With PBEsol, we obtain for Cu3TaTe3Se in R3m a bulk modulus of 38 GPa.
Calculations on Br<sub>Te</sub> in 1T-rhodium ditelluride in P-3m1, trigonal (substituted fraction x = 1/18) with PBE+D3(BJ) yield a ΔE<sub>sub</sub> of -0.2 eV.
With rVV10, we obtain for an isolated sheet of Se1 Te1 W1 in P-3m1, trigonal (3-layer stack) (remark: doubtful) a CBM depth below vacuum of 4.2 eV.
With revPBE, we obtain for the (11-20) surface of Fe3CoPtNi in P3m1 (7.9 Å film) a net magnetic moment μ of 1.8 μ_B/atom.
With PBE+D3(BJ), we obtain for InGa3SeS3 in P3m1 a lattice constant a of 3.701 Å and a c lattice constant of 15.85 Å.
Calculations on a (001) slab of PdSi (palladium monosilicide) in P4/nmm, tetragonal (20.1 Å thick film) with PBEsol (remark: doubtful) yield an average DOS within approximately ±0.2 eV of the Fermi level of 0.271 states/eV per atom.
Calculations on Hg1 K4 P2 (11-20) in R-3m, rhombohedral (14.0 Å thick film) with PET-OMat-S (machine-learned potential) yield a surface energy γ of 0.3 J m-2.
Calculations on Ca<sub>Y</sub> in Co1 Ga5 Y1 in P4/mmm, tetragonal (substituted fraction x = 1/4) with PBE yield a ΔE<sub>sub</sub> of 1.0 eV.
Calculations on Ge1 N4 Si1 Zn2 in Pc, monoclinic with PBE (remark: doubtful: it includes the strain energy of another functional's geometry) yield a formation enthalpy of -0.5 eV atom⁻¹.
Calculations on Ge2 S1 Se3 Sn2 in Pm, monoclinic with rev-vdW-DF2 yield a calculated widest band gap in the vicinity of the Fermi level of 0.522 eV and a calculated HOMO-LUMO energy gap ΔE<sub>HL</sub> of 0.522 eV.
With PW91, we obtain for S1 Se1 Zn2 in P3m1, trigonal a calculated widest band gap in the vicinity of the Fermi level of 1.330 eV and a calculated HOMO-LUMO energy gap ΔE<sub>HL</sub> of 1.330 eV.
With PBEsol, we obtain for C1 Ca1 O2 Sc2 (100) in I4/mmm, tetragonal (3.9 Å thick film) a calculated VBM–CBM gap of 0.6 eV.
With EAM (force field), we obtain for Au4Ag in R-3m (remark: without LO-TO splitting) a highest phonon wavenumber at q = 0 (without LO–TO splitting) of 141 cm-1.
With PBE+D3(BJ), we obtain for a slab model of the (101) surface of AgO (silver monoxide) (with a thickness of about 8 Å) an E<sub>vac</sub> − E<sub>F</sub> of 5.7 eV.
Calculations on Co1 Ni1 Pt1 (100) in P4/nmm, tetragonal (6.6 Å thick film) with PBEsol yield an average DOS within approximately ±0.2 eV of the Fermi level of 1.373 states/eV per atom, a spin polarization around the Fermi energy of -66.34 % and a max. atomic spin moment m<sub>s</sub> of 1.938 μ_B.
With LDA, we obtain for Co1 Cu2 Ni1 (110) in Pmmm, orthorhombic (8.1 Å thick film) (remark: doubtful: it includes the strain energy of another functional's geometry) a surface energy γ of 2.1 J m-2.
With PBE, we obtain for Mo1 Sb2 W1 in P-6m2, hexagonal a Debye temperature (elastic) of 316.9 K.
With PET-OMat-S (machine-learned potential), we obtain for the (11-20) surface of Si2CGe in R3m (5.2 Å film) a surface energy γ of 0.7 J m-2.
Calculations on Bi1 Sb3 in R3m, rhombohedral with PBE+D3 (remark: doubtful) yield an average DOS within approximately ±0.2 eV of the Fermi level of 0.064 states/eV per atom.
With PBE, we obtain for Cd8 S1 Se6 Te1 in F-43m, cubic a ρ of 5.286 g/cc, an average distance from each atom to its closest neighbor of 2.663 Å, a lattice constant a of 12.44 Å, a mean nearest-neighbour (NN) distance of sulfur for a coordination number of 4 of 2.617 Å and a mean nearest-neighbour (NN) distance of tellurium for a coordination number of 4 of 2.799 Å.
Calculations on Ni3RuGeSi in Pmn21 with PBEsol yield a V/N of 12 Å^3/atom.
With r2SCAN+D3(BJ), we obtain for a sheet of IrBr3 in C2/m (1 layer) an average distance from each atom to its closest neighbor of 2.494 Å, an out-of-plane distance between the outermost atoms of 2.791 Å and a lattice constant a of 6.363 Å.
Calculations on As3 Ga1 In5 P3 in Cm, monoclinic with SCAN yield a V/N of 26 Å^3/atom.
Calculations on Sb<sub>Se</sub> (site 3 of 3) in Mo2 Se3 Te1 in P3m1, trigonal (-1.5% biaxial strain in the (0001) plane, 1/12 doping) with PET-OMat-S+D3(BJ) (machine-learned potential) yield a ΔE<sub>sub</sub> of 1.5 eV.
With LDA, we obtain for Sb2O2BrI in P4mm a calculated lowest direct bandgap of 1.462 eV.
With PBE, we obtain for Br2 Cl3 Cs3 I1 Rb3 in Cmm2, orthorhombic (remark: doubtful: it includes the strain energy of another functional's geometry) a formation enthalpy of -2.1 eV atom⁻¹.
Calculations on an isolated sheet of Hf1 S1 Te1 (+2% in-plane biaxial strain) with HSEsol (remark: doubtful) yield a CBM depth below vacuum of 4.6 eV.
Calculations on a (111) slab of Cs<sub>2</sub>TeCl<sub>6</sub> (cesium hexachlorotellurate(IV)) in Fm-3m, cubic (5.8 Å thick film) with HSE06@PBE yield a calculated VBM–CBM gap of 3.4 eV. In experiments on bulk Cs2TeCl6 (Fm-3m), the optical gap is 3.15 eV (powder, 300 K, UV-vis absorption).
With PBE, we obtain for Cd<sub>Mn</sub> (next to 2 Mn and 6 Te) in Mn3 Pd1 Te4 in C2/m, monoclinic (substituted fraction x = 1/12) a lattice constant a of 14.17 Å, a length of lattice vector b of 4.194 Å, a c lattice constant of 7.240 Å, a ⟨d<sub>NN</sub>⟩ (dopant site, 8-fold coordination) of 3.008 Å and a change in average atomic volume of 1.977 %.
Calculations on As1 O8 P1 Sc2 in I-4m2, tetragonal with LDA yield a formation enthalpy of -2.9 eV atom⁻¹.
With HSE06@PBE, we obtain for Al2 S1 Se1 (100) in Pmn2<sub>1</sub>, orthorhombic (9.4 Å thick film) a CBM depth below vacuum of 3.9 eV.
With r2SCAN, we obtain for C<sub>Si</sub><sup>0</sup> (next to 3 C) in C3 Si5 in P1, triclinic (32-atom cell, C-rich growth conditions) an energy of formation of 2.6 eV.